compound  symmetry  system  method  remark  result  measured
CaCoCuGe2  No. 119  neutral antisite germanium on the copper sublattice, 25-atom cell  vdW-DF-cx  -  density of states within about 0.4 eV of the Fermi level 0.670 states/eV per atom; spin polarisation near the Fermi level -4.11 %; largest spin moment on one atom 0.241 μB  -
FrAgF5  C2/m  (100) surface, 8.9 Å film  GGA-PBEsol  -  surface energy 0.07 J/m²  -
Cr2NbSe6  No. 12  2D sheet, 1 layer  rVV10  -  formation energy -0.44 eV per atom  -
Ba3Ag5  -  (110) film, about 9 Å thick  mTASK  -  work function 1.99 eV  -
AlAsIn6P6  No. 160  tin at the indium position (site 1 of 6), 1 in 18  HSE  -  calculated widest gap near the Fermi level 0.802 eV; calculated gap between filled and empty levels 0.000 eV  -
Rh2Pt  I4/mmm  (100) surface, 4.1 Å film  GGA-PBEsol  -  density of states within about 0.2 eV of the Fermi level 2.183 states/eV per atom  -
MgN4Nb2Sc  No. 10  oxygen at the nitrogen position (next to 2 Mg, 3 Nb and 1 Sc), 1 in 16  MS-PBEl  doubtful: the cells may differ in a second way, such as a distortion that only some of them made, so their differences needn't come from the stated change  density of states within about 0.4 eV of the Fermi level 0.211 states/eV per atom  -
Al5As5InP  No. 146  -  r²SCAN  -  hole mass (harmonic mean over directions) 0.314 m_e; energy of mixing from In6PAs5 and Al6PAs5 in the R3 structure 6.048 meV/atom  -
Y4HfC4N  I4/m  -  PET-OMat-S (machine-learned potential)  -  elastic constant C44 85.75 GPa; highest zone-centre vibration of the computed cell 496.1 cm⁻¹; energy of mixing from Y4HfN5 and Y4HfC5 in the I4/m structure 4.712 meV/atom; Poisson's ratio (Hill average) 0.251; longitudinal speed of sound in a polycrystal 6.219 km/s; transverse speed of sound in a polycrystal 3.584 km/s  -
YCu3Ga2  P63/mmc  (10-10) surface, 10.6 Å film  LDA  -  work function 4.33 eV  -
AlCl6Co  No. 5  2D sheet, 2 layers  r²SCAN+rVV10  -  electron affinity 5.50 eV  -
B3NTi3(001)  No. 63  4.5 Å film  HSE  -  work function 3.76 eV  -
Co2P2O7  C2/m  (110) surface, 5.0 Å film  r²SCAN+rVV10  -  largest spin moment on one atom 2.619 μB  -
AgAl4Ge2Y  No. 166  -  MACE-MPA-0 (machine-learned potential)  -  volume 20.3 Å³ per atom  -
As6P9S3Sc16Zr2  No. 1  close pair  r²SCAN  -  density of states within about 0.4 eV of the Fermi level 0.253 states/eV per atom  -
Al3Fe5  No. 229  -  AM05  -  density of states within about 0.4 eV of the Fermi level 1.062 states/eV per atom; spin polarisation near the Fermi level -28.03 %; largest spin moment on one atom 2.147 μB  -
LaSbO4  C2/c  (001) surface, 10.2 Å film  HSE  -  calculated smallest direct gap 3.786 eV  -
MnNi3(0001)  No. 194  6.1 Å film  r²SCAN  -  surface energy 2.08 J/m²  -
Hf2PSe  R3m  -  GGA-PBEsol  -  formation energy -1.25 eV per atom  -
ordered Si0.5Ge0.5(010)  No. 11  5.9 Å film, hydrogen-capped  HISS  -  calculated smallest direct gap 2.416 eV  -
Ta2Si  I4/mcm  Pt substituting for Ta, 1 in 16  BEEF-vdW  -  density of states within about 0.4 eV of the Fermi level 0.565 states/eV per atom  -
As4In6PSb  No. 156  -  r²SCAN  -  lattice constant a 4.346 Å; lattice constant c 21.37 Å  -
In3Ga4Sb7  P1  neutral Sb vacancy (site 7 of 7), 28-atom cell, from the pure elements  LDA  doubtful: it includes the strain energy of another functional's geometry  formation energy 2.82 eV  -
Mn3PtS8  No. 166  neutral antisite manganese on the sulfur sublattice (next to 3 Mn), 24-atom cell  PBEsol+DMFT  doubtful: a label or description may not fit the structure that was computed  largest lasting moment of a d shell in the paramagnet 4.129 μB; largest instantaneous moment of a d shell 4.241 μB  -
ordered Hf0.4Zr0.4Ti0.2N  No. 107  neutral vacancy on the hafnium sublattice (site 1 of 2), 50-atom cell  r²SCAN+SOC  -  density of states within about 0.4 eV of the Fermi level 0.324 states/eV per atom  -
Br3CsMn  No. 194  neutral vacancy on the cesium sublattice, 30-atom cell  DD-r²SCANH  not the ground state  calculated widest gap near the Fermi level 4.419 eV; net spin moment of the cell 29 μB; largest spin moment on one atom 4.557 μB  -
Al2Cu4ScTi(110)  No. 141  4.3 Å film  r²SCAN  -  mean distance to the nearest neighbour 2.519 Å; distance between the film's outermost nuclei 2.695 Å; shortest distance between two atoms 2.475 Å  -
RuCo2Ni3Al6  Pmm2  Cu substituting for Ni (next to 8 Al, 5 Ni and 1 Ru), 1 in 6  GGA-PBEsol  -  substitution energy 0.85 eV  -
CaPt7Sb2P2  I4/mmm  -  r²SCAN+SOC  doubtful: the average over energy may be far from the value at the Fermi level itself, and can even change the other way  density of states within about 0.4 eV of the Fermi level 0.350 states/eV per atom  -
TaPd6Bi  P4/mmm  neutral Pd-on-Bi antisite, 32-atom cell  LDA  -  density of states within about 0.4 eV of the Fermi level 0.482 states/eV per atom  -
Cu3AsSe4  P-43m  -  GGA-PBEsol  -  formation energy -0.12 eV per atom  Cu3AsSe4 (I-42m): formation enthalpy -150 kJ/mol (at 298 K, by electromotive force measurements)
CFe2GeSc  No. 63  -  HSE  doubtful  formation energy -0.15 eV per atom  -